PBE gives a 2D slab of tungsten ditelluride a calculated band gap of 1.05 eV.

HSE06@PBE predicts that Ga4SeS3 (space group P3m1) has a calculated band gap of 2.10 eV.

r2SCAN+rVV10 predicts that rhombohedral CdO2Zn (space group R3m) (+1% equibiaxial strain in (0001)) has a calculated band gap of 0.32 eV.

GW (G₀W₀@PBE) predicts that NaCl-type lithium hydride has a calculated band gap of 4.85 eV.

revPBE predicts that orthorhombic InO4S2Sb3 (space group Amm2) (under an applied pressure of 8 GPa) has a calculated band gap of 0.00 eV.

MS2 gives monoclinic HfSi4Ti3 (space group Pm) (-3% equibiaxial strain in (001)) a calculated band gap of 0.00 eV.

HSE06@PBE gives hexagonal boron phosphide (space group P-6m2) a calculated band gap of 1.01 eV. Measurements on BP (sphalerite) find a band gap of 2.1 eV (298 K, approximate).

GW (G₀W₀@PBE) predicts that orthorhombic calcium chloride (space group Pnnm) (remark: doubtful: the cell may not be fully relaxed) has a calculated band gap of 8.56 eV. Experimentally, CaCl2 (Pnnm) has a band gap of 10.5 eV (single crystal, XPS and quantum yield).

HSE06@PBE predicts that α-gallium oxide (space group R-3c) has a calculated band gap of 4.51 eV. Experiment gives it a band gap of 5.1 eV (α, corundum).

HSE06 gives zincblende copper(I) chloride (space group F-43m) (+1.5% equibiaxial strain in (110)) a calculated band gap of 2.30 eV. In the lab, unstrained CuCl (F-43m) shows a band gap of 3.4 eV (0 K).

HSE06 gives monoclinic AlBr2Cl2Cu (space group Cm) a calculated band gap of 3.16 eV. As measured, AlBr2Cl2Cu (alloy, P-42c) has an optical gap of 4.39 eV (diffuse reflectance onset).

HSEsol gives tetragonal yttrium niobate (space group P-4m2) a calculated band gap of 3.05 eV. In experiments on YNbO4 (C2/c), the optical gap is 4.3 eV (luminescence excitation spectrum).